{"formula": "jagüéite (Pd3Cu2Se4)", "xc": "r2SCAN+rVV10", "atomic volume [Å³/atom]": 17.3}
{"formula": "chrome carbide (Cr3C2)", "sg": "Cmcm, #63", "xc": "r²SCAN", "formation energy from the elements [eV/atom]": 0.02, "measured": "Cr3C2 (orthorhombic, Pnma): formation enthalpy = -87.8 kJ/mol (298 K)"}
{"formula": "Al2Zn3Te6", "sg": "C2, #5", "xc": "an optimally tuned hybrid (PBE-based)", "SR exact-exchange weight from optimal tuning [%]": 36.0, "spread of the Wannier function used for tuning [Å²]": 3.36}
{"formula": "Ga5PtU", "sg": "P4/mmm, #123", "xc": "r²SCAN", "atomic volume [Å³/atom]": 18.4}
{"formula": "Fe3AlC", "sg": "R-3m", "case": "(10-11) surface", "xc": "r²SCAN", "specific surface energy [J/m^2]": 1.98}
{"formula": "magnesium tungsten oxide (MgWO4)", "sg": "Cmmm, #65", "xc": "an optimally tuned hybrid (PBE-based, with a spin-orbit correction)", "computed Eg^dir − Eg (optimally tuned hybrid) [eV]": 0.00}
{"formula": "Co2O5P", "sg": "I4_1/amd, #141", "xc": "r²SCAN", "atomic volume [Å³/atom]": 10.7}
{"formula": "BeAg2GeS4", "sg": "I-4, #82", "xc": "r²SCAN", "atomic volume [Å³/atom]": 19.8}
{"formula": "A15 Nb3Te", "xc": "GGA-PBEsol", "magnetic moment [Bohr magnetons per atom]": 0.00}
{"formula": "lanthanum stannate pyrochlore(331)", "xc": "r²SCAN", "remark": "may be polar", "specific surface energy [J/m^2]": 1.45}
{"formula": "Ta2HfC3(010)", "sg": "Immm, #71", "xc": "r²SCAN", "electron work function [eV]": 3.34}
{"formula": "Au3Zr2", "sg": "P4/nmm, #129", "xc": "r2SCAN+rVV10", "G [GPa]": 57, "Young's modulus (Y) [GPa]": 154}
{"formula": "Zn2Cd2TeSe3", "sg": "C2, #5", "case": "Na replacing Zn", "xc": "the study of a defect (r2SCAN+rVV10, against HSE06's band edges)", "ΔEf of the defect at midgap under optimal growth conditions for its formation [eV]": 0.79, "mid-gap defect formation energy minimised over sites and allowed chemical potentials [eV]": 0.79}
{"formula": "SnTi3O8", "sg": "P2, #3", "xc": "r2SCANh", "formation energy from the elements [eV/atom]": -2.97}
{"formula": "Pd3Sr4Ge(001)", "sg": "Amm2, #38", "case": "slab: large", "xc": "BEEF-vdW, on RPBE's structures", "H adsorption energy (BEEF-vdW) [eV]": -0.40, "CO adsorption energy (BEEF-vdW) [eV]": -1.06, "ΔE_H* − ΔE_CO* (BEEF-vdW) [eV]": 0.67}
{"formula": "AlIr3Sc2(111)", "sg": "Cmmm, #65", "xc": "GGA-PBEsol", "electron work function [eV]": 4.15}
{"formula": "CrB-type vanadium monoboride", "sg": "Cmcm, #63", "xc": "r²SCAN", "formation energy from the elements [eV/atom]": -0.92, "measured": "formation enthalpy = -138.49 kJ/mol (298 K)"}
{"formula": "PbZrY", "sg": "P4/nmm, #129", "xc": "r²SCAN", "crystal density [g/cc]": 7.96, "signed distance to the hull of all other phases (positive above) [meV per atom]": -11, "cohesive energy of the solid [eV/atom]": 4.78, "DOS at EF [per eV per atom]": 0.60}
{"formula": "BaSrCeBiO6", "sg": "P-1", "case": "pH: 7", "xc": "a Pourbaix diagram (r2SCAN+rVV10, with tabulated energies of ions and oxides)", "energy above the Pourbaix hull at pH = 7 and E = 1.23 V [eV/atom]": 0.35, "proportion of atoms other than O and H forming aqueous or gaseous species at 1.23 V and pH 7 [%]": 50, "V(O-containing solid products)/V(parent) at pH 7, E = 1.23 V": 0.5}
{"formula": "MoIn6O12", "sg": "R-3, #148", "case": "O self-interstitial", "xc": "the study of a defect (r2SCAN, against HSE06's band edges)", "ΔEf of the defect at midgap under optimal growth conditions for its formation [eV]": 2.55, "formation energy of the interstitial with the Fermi level at midgap, referenced to the pure element [eV]": 1.45}
{"formula": "V4CdO10", "sg": "P-1, #2", "xc": "r2SCAN+U", "bulk modulus [GPa]": 105}
{"formula": "Hg2GeSiP4", "sg": "I-4, #82", "xc": "r²SCAN", "crystal density [g/cc]": 5.97, "signed distance to the hull of all other phases (positive above) [meV per atom]": 4, "cohesive energy of the solid [eV/atom]": 2.94}
{"formula": "trigonal magnesium bismuthide(01-12)", "xc": "r²SCAN", "specific surface energy [J/m^2]": 0.38}
{"formula": "Ni4Sc3Ge4", "sg": "Immm, #71", "xc": "r²SCAN", "magnetic moment [Bohr magnetons per atom]": 0.00}
{"formula": "Pb6BAs5O20", "sg": "P-4, #81", "case": "neutral O vacancy, O-rich regime", "xc": "r²SCAN", "energy of formation [eV]": 2.07}
{"formula": "LaGaBiSb", "sg": "C2221", "xc": "r2SCAN+rVV10", "formation energy from the elements [eV/atom]": -0.77}
{"formula": "Co16Si15P", "sg": "Fm-3m, #225", "xc": "r²SCAN", "G [GPa]": 95, "Young's modulus (Y) [GPa]": 251}
{"formula": "AgSc3N", "sg": "C2/c, #15", "xc": "r²SCAN", "formation energy of the most stable exchange antisite pair [eV]": 3.93}
{"formula": "ordered Zr0.5Ti0.5Te2", "sg": "P2/m, #10", "xc": "r2SCAN+rVV10", "energy of exfoliation [meV Å⁻²]": 22.12}
{"formula": "Ga4Nb11(10-1)", "sg": "P2/m, #10", "xc": "r²SCAN", "non-dissociative H2 adsorption energy with the r2SCAN functional [eV]": -0.45}
{"formula": "delafossite CuYO2", "sg": "R-3m, #166", "xc": "derived from HSE06, and from the study of self-trapping (r2SCAN, with the carrier's self-interaction removed), with any spin-orbit correction", "computed bandgap with any SOC correction, minus the depth of the hole polaron level [eV]": 3.30}
{"formula": "BaAlGe", "sg": "P-6m2", "xc": "r2SCAN+rVV10", "atomic volume [Å³/atom]": 28.1}